## RbEuAsS3 (P21/c)
r2SCAN results
theoretical largest spacing between adjacent energy levels near the Fermi level: 0.351 eV
theoretical gap between the highest occupied and lowest unoccupied levels: 0.351 eV
measured: band gap 2.0 eV

## MgPb3S3Se (P1), neutral Mg vacancy, cell size N_atoms = 32
r²SCAN+rVV10 results
theoretical largest spacing between adjacent energy levels near the Fermi level: 1.155 eV
theoretical gap between the highest occupied and lowest unoccupied levels: 0.000 eV